Simulation summary

CdSe (Fm-3m) | PBE+D3 | atomic volume: 22.7 Å3/atom; vs observed: CdSe (P63mc): volume 28.05 Å³/atom (diffraction)
YNiSb (F-43m), +3.6% biaxial strain in the (001) plane | PBE | atomic volume: 22.9 Å3/atom; vs observed: unstrained YNiSb (F-43m): volume 20.96 Å³/atom (diffraction)
CaMg2Sb2 (P-3m1, trigonal), -0.5% biaxial strain in the (0001) plane | PBEsol | atomic volume: 27.7 Å3/atom; vs observed: unstrained CaMg2Sb2 (P-3m1): volume 28.51 Å³/atom (diffraction)
hcp Ca (P63/mmc), started as Cmcm | MEAM (force field) | atomic volume: 43.5 Å3/atom; vs observed: Ca (Fm-3m): volume 43.34 Å³/atom (diffraction)
α-quartz germanium(IV) oxide (P3_221, trigonal) | PBEsol | atomic volume: 13.6 Å3/atom; vs observed: volume 13.53 Å³/atom (diffraction)
Sc2AlN3 (I4/mmm, tetragonal) | r2SCAN | atomic volume: 10.5 Å3/atom
hcp elemental magnesium (P6_3/mmc, hexagonal) | r2SCAN | atomic volume: 22.4 Å3/atom; vs observed: volume 23.24 Å³/atom (diffraction)
hexagonal lanthanum sesquioxide, -0.5% uniaxial strain along [11-20] | PET-MAD-S 1.6 (machine-learned potential) | atomic volume: 16.3 Å3/atom; vs observed: unstrained La2O3 (Ia-3): volume 18.62 Å³/atom (diffraction)
gamma-copper monobromide | PBE | atomic volume: 23.4 Å3/atom; vs observed: volume 23.03 Å³/atom (diffraction)
ZrNbSi (P3m1, trigonal) | MACE-MPA-0 (machine-learned potential) | atomic volume: 19.4 Å3/atom
K4BrF3 (Pm-3m, cubic) | LDA | atomic volume: 22.5 Å3/atom
B2 MgLa, +1% uniaxial strain along [001] | PBEsol | atomic volume: 29.9 Å3/atom; vs observed: unstrained MgLa (Pm-3m): volume 31.17 Å³/atom (diffraction)
BaCd2Sb2 (P-3m1, trigonal) | PET-OMAD-S (machine-learned potential) | atomic volume: 31.4 Å3/atom
elemental tantalum (Im-3m, cubic), +2% biaxial strain in the (001) plane | spline MEAM (force field) | atomic volume: 18.7 Å3/atom; vs observed: unstrained Ta (Im-3m): volume 18.06 Å³/atom (diffraction)
InGaN2 (R3m, rhombohedral) | GFN1-xTB (tight binding) | atomic volume: 14.9 Å3/atom
GaBAs2 (R3m, rhombohedral), -0.75% biaxial strain in the (0001) plane | r2SCAN | atomic volume: 17.9 Å3/atom